LiGaSe2 (LGSe) [P3m1]
functional: MS2
hole effective mass mh* harmonically averaged over directions: 0.609 m_0

half-Heusler titanium cobalt antimonide
functional: DFT (LDA)
remark: doubtful
hole effective mass mh* harmonically averaged over directions: 0.757 m_0
experiment: hole mass 1.9 m_e (half-Heusler C1b, single crystal, heavy holes, ARPES)

CsLiZnO2 [I-4m2]
functional: DFT-r2SCAN
remark: doubtful
hole effective mass mh* harmonically averaged over directions: 2.645 m_0

MgBeAsH [P3m1]
functional: MN15-L
remark: doubtful: the gap is so narrow that the bands may be inverted
hole effective mass mh* harmonically averaged over directions: 1.904 m_0

Mg2HgZn5Te8 [P3m1]
functional: SG4
hole effective mass mh* harmonically averaged over directions: 0.240 m_0

ScPO4 [P21/c]
functional: DFT-PBEsol
hole effective mass mh* harmonically averaged over directions: 1.149 m_0
modulus of rigidity (Hill average): 129.3 GPa
E_VRH: 323.0 GPa
polycrystalline Poisson's ratio ν (Hill average): 0.249
aggregate compressional wave velocity VP: 9.594 km/s

Ga6NP5 [Pmm2]
functional: r2SCAN+D3(BJ)-ATM
hole effective mass mh* harmonically averaged over directions: 0.317 m_0

SnGeSi8 [Cm]
functional: DFT-PBEsol
remark: doubtful: the gap is so narrow that the bands may be inverted
hole effective mass mh* harmonically averaged over directions: 0.197 m_0

AgLiSn2Br6 [R3]
functional: DFT-r2SCAN
hole effective mass mh* harmonically averaged over directions: 5.658 m_0

Ga2Al2Te3SSe2 [P1]
functional: DFT-r2SCAN
hole effective mass mh* harmonically averaged over directions: 0.835 m_0
highest phonon frequency at q = 0 for the cell used in the calculation: 459.1 1/cm
GaAlS2Se–GaAlTe2Se mixing energy (Cm endmembers as reference): 12.39 meV per atom

Mg3ZnGe4O12 [C2]
functional: DFT-PBEsol
hole effective mass mh* harmonically averaged over directions: 1.941 m_0
modulus of rigidity (Hill average): 63.07 GPa
E_VRH: 161.7 GPa
highest phonon frequency at q = 0 for the cell used in the calculation: 826.9 1/cm
MgGeO3–ZnGeO3 mixing energy (C2/c endmembers as reference): 0.378 meV per atom
polycrystalline Poisson's ratio ν (Hill average): 0.281

Cs3NbSeTe3 [R3m]
functional: DFT-r2SCAN
hole effective mass mh* harmonically averaged over directions: 1.212 m_0